At the DFT-LDA level, rhombohedral PbSb$_{2}$Te$_{4}$ (R$\bar{3}$m, rhombohedral) (remark: doubtful: the gap is so narrow that the bands may be crossed or inverted) shows a theoretical energy gap of 0.1 eV.
According to DFT-LDA, rhombohedral LuAgPF (R3m, rhombohedral) has a theoretical energy gap of 0.3 eV.
According to DFT-LDA, rhombohedral WSTe (R3m, rhombohedral) (at p = 1 GPa) has a theoretical energy gap of 0.4 eV.
In the lab, unstrained Ti3Ir (A15, Pm-3n) shows a band gap of 0 eV (a metal, no gap). At the DFT (PBE) level, A15 Ti$_{3}$Ir (Pm$\bar{3}$n, cubic) (uniaxial [111] strain of -2.4%, laterally clamped) shows a theoretical energy gap of 0.0 eV.
According to DFT-LDA, WSO6 (P6/mmm) has a theoretical energy gap of 0.0 eV.
According to DFT (PBEsol), orthorhombic VCr$_{3}$B$_{3}$C (Amm2, orthorhombic) ((001)-plane biaxial strain: +0.8%) has a theoretical energy gap of 0.0 eV.
At the HSE06@PBE level, orthorhombic AlB$_{2}$P$_{2}$As (Imm2, orthorhombic) (-1% [010] uniaxial strain) (remark: doubtful: the step to a band edge, which was taken from another method's bands, may not hold here) shows a theoretical energy gap of 1.0 eV.
As measured, InSe (γ, R3m) at ambient pressure has a band gap of 1.25 eV (single crystal, 298 K, PL peak energy, exfoliated multilayer flake about 20 nm thick, photoluminescence). At the HSE06 hybrid DFT level, monoclinic InSe (C2/m, monoclinic) (at p = 0.5 GPa) (remark: doubtful: this method may have relaxed the cell to another structure than the given one) shows a theoretical energy gap of 0.0 eV.
According to HSE06 hybrid DFT, cubic CsSnBr$_{3}$ (Pm$\bar{3}$m, cubic) ((001)-plane biaxial strain: +2.4%) has a theoretical energy gap of 1.2 eV.
As measured, unstrained W0.5Mo0.5S2 (alloy, P63/mmc) has a band gap of 1.4 eV (photoluminescence at ambient conditions). At the optB88-vdW level, hexagonal ordered W$_{0.5}$Mo$_{0.5}$S$_{2}$ (P$\bar{6}$m2, hexagonal) (+2% [11$\bar{2}$0] uniaxial strain) shows a theoretical energy gap of 0.7 eV.
At the DFT-LDA level, rhombohedral LaNdH$_{6}$ (R$\bar{3}$m, rhombohedral) shows a theoretical energy gap of 0.0 eV.
At the HSE06@PBE level, tetragonal BaAl$_{2}$HfO$_{6}$ (P4/mmm, tetragonal) shows a theoretical energy gap of 3.8 eV.